Computed values

Compound  Space group  Case  Functional  Remark  Result  experiment
orthorhombic CuFe₂O₈Sr₃(1 0 0)  Pmmm  Sr₃O₂ termination above CuFe₂O₆ and, on the other side, CuFe₂O₆ termination above Sr₃O₂  r2SCAN meta-GGA  -  average surface energy of the two slab faces 1.39 J/m²; average tensile surface stress (τ11 + τ22)/2 2.4 N/m  -
MgZnSe2  Pmn21  Li on Zn's site  r2SCAN+rVV10 with HSE06 band edges  further charges may be stable  ε(0/−) − Ev 0.54 eV; Ec − ε(0/−) 2.47 eV  -
monoclinic gallium(III) oxide  -  complex formed by Al substituting for Ga and Ge substituting for Ga  HSE06 hybrid DFT  -  binding energy Eb for (Al_Ga-Ge_Ga)⁺ from Al_Ga⁰ + Ge_Ga⁺ (isolated defects minus complex) 0.01 eV  -
rhombohedral barium orthophosphate  R3̄m  Cl substituting for O, site 6c at 0 0 0.33  r2SCAN with HSE06 band edges  further charges may be stable  zero-phonon energy for hole capture at a centre of charge -1 4.57 eV; Franck–Condon shift for hole capture at charge -1 1.86 eV; mean phonon energy Eph for capture of a hole by the -1 charge state 72 meV; lower limit of the Huang-Rhys parameter for hole capture at q = -1 26.0; classical hole capture barrier from the configuration coordinate diagram (initial charge -1) 0.98 eV; luminescence peak if a centre of charge -1 captures a hole radiatively 2.71 eV  -
6H-BaFeO3  P63/mmc  (0001) surface, ending in half a plane of Fe over 3 O  r2SCAN meta-GGA  -  surface energy σ 1.11 J/m²  -
orthorhombic Al₆O₁₁Sr₂  Pnnm  vacancy on the Sr sublattice, site 4g at 0.04 0.15 0  HSE06 hybrid DFT  further charges may be stable  emission FWHM at 300 K for electron capture in charge state -1 0.86 eV  -
tetragonal In₅La₉Ru₄  I4/mmm  isolated Sc solute atom  r2SCAN meta-GGA  it replaces La; with a chemical potential of -0.54 eV for the replaced atom  solution energy relative to the elemental solute -0.15 eV  -
tetragonal magnesium germanium phosphide  I4̄2d  Ge self-interstitial  r2SCAN with HSE06 band edges  -  number of unpaired electrons in the +2 charge state 0.00; number of unpaired electrons in the +1 charge state 1; number of unpaired electrons in the 0 charge state 0.00  -
rhombohedral BaO₂Sr  R3̄m  Tm substituting for Sr  r2SCAN with HSE06 band edges  4f levels left out  ε(+/0) − Ev 3.99 eV; Ec − ε(+/0) 0.01 eV  -
orthorhombic AgBHg₂S₄  Pmn2₁  Li substituting for Hg, in the growth that favours it most  r2SCAN with HSE06 band edges  -  midgap formation energy 0.11 eV  -
monoclinic octachloronaphthalene  P2₁/c  vacancy on the C sublattice, site 4e at 0.34 0.06 0.3  r2SCAN+rVV10 with HSE06 band edges  -  ε(0/−) − Ev 1.27 eV; Ec − ε(0/−) 1.64 eV  -
InSn2Sb  I-42d  (112) surface, ending in 2 Sn over InSb and, on the other side, ending in InSb over 2 Sn  r2SCAN+rVV10  -  average surface energy of the two slab faces 0.53 J/m²; average tensile surface stress (τ11 + τ22)/2 0.4 N/m  -
monoclinic silver orthovanadate  C2/c  -  r2SCAN meta-GGA  -  cell volume per atom 14.4 Å3/atom  volume 14.58 Å³/atom (100 K, diffraction)
Ba2CoAuN  P4/mmm  (100) surface, ending in BaCoN over BaAu  r2SCAN meta-GGA  -  electron work function 2.45 eV  -
orthorhombic BaO₃Sr₂  Immm  interstitial H atom  HSE06 hybrid DFT  -  ε(+/−) − Ev 2.89 eV; Ec − ε(+/−) 1.04 eV  -
half-Heusler PtSbSc(1 1 0)  -  PtSbSc termination above PtSbSc  r2SCAN meta-GGA  -  shift of the outer Sc atoms toward the vacuum, relative to the slab midplane -0.10 Å; shift of the outer Pt atoms toward the vacuum, relative to the slab midplane -0.20 Å; shift of the outer Sb atoms toward the vacuum, relative to the slab midplane 0.18 Å  -
rhombohedral tantalum diselenide  R3̄m  -  r2SCAN+rVV10  -  cell volume per atom 22.5 Å3/atom  TaSe2 (P63/mmc): volume 21.58 Å³/atom (diffraction)
monoclinic Br₂LaS₂Sb  P2₁/c  Mg substituting for La, site 4e at 0.38 0.62 0.26, in the growth that favours it most  r2SCAN+rVV10 with HSE06 band edges  further charges may be stable  E_form at the VBM (q = +1) 1.30 eV; E_form at the VBM (q = -1) 2.52 eV  -
Fe2Co2Ge  R-3m  (01-15) surface, ending in Fe2Co2Ge over Fe2Co2Ge  r2SCAN meta-GGA  -  electron work function 4.72 eV  -
orthorhombic tin(II) oxide carbodiimide  Pccn  Mn substituting for Sn  r2SCAN with HSE06 band edges  -  ε(0/−) − Ev 1.72 eV; Ec − ε(0/−) 0.28 eV  -
monoclinic zirconium dioxide  -  complex formed by Mg substituting for Zr and N substituting for O  HSE06 hybrid DFT  -  metastable ε(2−/3−) − Ev 2.36 eV; metastable Ec − ε(2−/3−) 2.85 eV  -
luzonite Ga3AlAs4  P-43m  As on Al's site  DD-RSH-CAM  -  ε(2+/+) − Ev 0.71 eV; Ec − ε(2+/+) 1.13 eV; ε(+/0) − Ev 1.11 eV; Ec − ε(+/0) 0.73 eV  -
tetragonal AlAu₂InTe₄(1 0 2)  I4̄  Au₂InAlTe₃ termination above Te, from the bulk band edges  HSE06 hybrid DFT  -  conduction band minimum below the vacuum level 4.63 eV  -
orthorhombic Ca₂ClO₄V  Pbcm  Si substituting for vanadium  r2SCAN with HSE06 band edges  further charges may be stable  E_ZPL (electron capture, initial charge 0) 3.30 eV; relaxation energy E_rel (electron capture, initial charge 0) 1.34 eV; average vibrational quantum for electron capture by a centre of charge 0 59 meV; lower bound on the HR factor for electron capture at charge 0 22.6; classical barrier height Eb for radiationless electron capture at defect charge 0 0.72 eV; emission peak energy for radiative electron capture in charge state 0 1.96 eV  -